Calculated properties

compound & space group & system & functional & remark & calculated band gap [eV] & experiment \\
\hline
B2 KCl & Pm-3m & - & PBE0@PBE & - & 7.1 & KCl (rock-salt, Fm-3m): band gap = 8.5 eV (approximate) \\
2H-silicon carbide(10-10) slab & - & 16.0 Å film, hydrogen-capped & HSE06@PBE & - & 3.5 & bulk SiC (2H, P63mc): band gap = 3.2 eV \\
orthorhombic ordered Si0.5Ge0.5(010) slab & Imm2 & 17.8 Å film, hydrogen-capped & HSE03 & - & 1.3 & Si0.5Ge0.5 (alloy, amorphous): optical gap = 1.43 eV (film, hydrogenated a-Si,Ge:H, about 50 at.% Ge, magnetron sputtered, Tauc plot) \\
monoclinic ordered Hf0.75Zr0.25Se2 & C2/m & free-standing 2D crystal, 2 layers & r²SCAN+D3(BJ) & - & 0.8 & - \\
orthorhombic BiF2N2V & Cmmm & - & LDA & - & 0.0 & - \\
bcc indium(111) slab & - & 8.6 Å film & PBE & - & 0.0 & bulk In (I4/mmm): band gap = 0 eV (a metal, no gap) \\
CSi5 & - & film, in (11-20) orientation,, about 7 Å thick ({110} on the underlying cubic axes) & rSCAN & - & 0.0 & - \\
monoclinic O2PbZn(010) slab & P2_1/m & 9.2 Å film & r2SCAN & doubtful: the cells may differ in a second way, such as a distortion that only some of them made, so their differences needn't come from the stated change & 2.8 & - \\